First-principles data

compound; symmetry; system; method; remark; result; measured
hexagonal Ta2WPtSe8; #187; -; HSE06+D3(BJ); -; density of states within about 0.4 eV of the Fermi level 0.380 states/eV per atom; -
Mg3NbIr4; I41/amd; -; PBEsol; -; "density of states within about 0.4 eV of the Fermi level 0.301 states/eV per atom; energy relative to the P4/mmm order 7.928 meV/atom"; -
Sc2In4Te3S5; Pm; -; r2SCAN+D3(BJ); -; density of states within about 0.4 eV of the Fermi level 0.310 states/eV per atom; -
trigonal NbPt3S3Se5; #156; -; HSE06+D3(BJ); -; density of states within about 0.4 eV of the Fermi level 0.208 states/eV per atom; -
SrAcFeO4; I4mm; spins parallel; PBEsol; -; "density of states within about 0.4 eV of the Fermi level 0.352 states/eV per atom; spin polarisation near the Fermi level -40.41 %; largest spin moment on one atom 2.962 μB"; -
monoclinic Ag2Cr2SnS6; #12; C2/m ordered phase, 33% dissimilar pairs; PBEsol; -; "density of states within about 0.4 eV of the Fermi level 0.256 states/eV per atom; spin polarisation near the Fermi level 57.98 %; largest spin moment on one atom 2.813 μB"; -
orthorhombic HfTa2Rh3Zn6; #35; -; LDA; -; density of states within about 0.4 eV of the Fermi level 0.506 states/eV per atom; -
orthorhombic Ta2Ni3PdAu2; #21; -; r²SCAN; -; density of states within about 0.4 eV of the Fermi level 0.711 states/eV per atom; -
trigonal Ti2WSi3C6; #156; constrained to the Hf2WSi3C6 lattice; PBEsol; -; density of states within about 0.4 eV of the Fermi level 0.261 states/eV per atom; -
Hf3ZrPd4Ge4; Cm; -1% uniaxial strain along [100]; r²SCAN; -; "density of states within about 0.4 eV of the Fermi level 0.239 states/eV per atom; energy relative to the unstrained cell 0.943 meV/atom; uniaxial stress, positive in tension -1.726 GPa"; -
Ag2Ga2SSe3; P1; P1 order with 50% unlike pairs; PBEsol; -; "density of states within about 0.4 eV of the Fermi level 0.161 states/eV per atom; energy relative to the C2 order 120.0 meV/atom"; -
CoPd3; Pmmn; spins parallel; r²SCAN; -; "density of states within about 0.4 eV of the Fermi level 0.941 states/eV per atom; spin polarisation near the Fermi level -61.80 %; largest spin moment on one atom 2.373 μB"; CoPd3 (alloy, Fm-3m): ordered moment 2 μB (for Co, neutron diffuse scattering)
tetragonal Mn14VCo; #123; -; PBEsol; -; density of states within about 0.4 eV of the Fermi level 1.430 states/eV per atom; -
rhombohedral Hf6Zn7; #166; -; PBEsol; -; "density of states within about 0.4 eV of the Fermi level 0.835 states/eV per atom; shear modulus (Hill average) 60.98 GPa; Young's modulus (Hill average) 156.6 GPa; elastic constant C11 209.3 GPa; elastic constant C12 85.65 GPa; elastic constant C13 74.83 GPa"; -
V6MnCo; Cmmm; +1.5% biaxial strain in the (010) plane; HISS; doubtful: the run may have ended in a false, metastable or unconverged electronic or spin state; density of states within about 0.4 eV of the Fermi level 0.690 states/eV per atom; -
rhombohedral Si7C6Ge; #160; under 2 GPa pressure; rev-vdW-DF2; doubtful: the average over energy may be far from the value at the Fermi level itself, and can even change the other way; density of states within about 0.4 eV of the Fermi level 0.128 states/eV per atom; -
orthorhombic Y2SbTe; #74; -; PBEsol; -; "density of states within about 0.4 eV of the Fermi level 0.386 states/eV per atom; energy relative to the R-3m order 1.035 meV/atom"; -
pyrochlore Lu2V2O7; Fd-3m; at 2 GPa; r²SCAN; doubtful: the average over energy may be far from the value at the Fermi level itself, and can even change the other way; density of states within about 0.4 eV of the Fermi level 0.226 states/eV per atom; -
CoPd2NiSi4; Pm; -3% biaxial strain in the (001) plane, other dimensions held; r²SCAN; -; "density of states within about 0.4 eV of the Fermi level 0.251 states/eV per atom; energy relative to the unstrained cell 34.35 meV/atom; mean in-plane stress, positive in tension -14.82 GPa"; -
tetragonal Ni9ZnSb2; #123; -; HSE06; -; "density of states within about 0.4 eV of the Fermi level 0.264 states/eV per atom; spin polarisation near the Fermi level -5.94 %; largest spin moment on one atom 0.862 μB"; -
CePd2Zn3; P6/mmm; -; MS-B86bl; -; "density of states within about 0.4 eV of the Fermi level 1.193 states/eV per atom; spin polarisation near the Fermi level 51.54 %; largest spin moment on one atom 0.785 μB"; -
tetragonal Pd4Co4Si3Ge; #107; constrained to the Pd4Pt4Si3Ge lattice; PBEsol; -; "density of states within about 0.4 eV of the Fermi level 1.059 states/eV per atom; spin polarisation near the Fermi level -15.93 %; elastic constant C11 102.7 GPa; elastic constant C12 15.30 GPa; elastic constant C13 70.91 GPa; elastic constant C33 133.8 GPa"; -
monoclinic HfTa2TiO8; #10; -; PBEsol; -; "density of states within about 0.4 eV of the Fermi level 0.403 states/eV per atom; spin polarisation near the Fermi level 36.18 %; largest spin moment on one atom 0.713 μB"; -
Lu3Sc3P2As3Sb; Cm; -; r²SCAN; -; density of states within about 0.4 eV of the Fermi level 0.119 states/eV per atom; -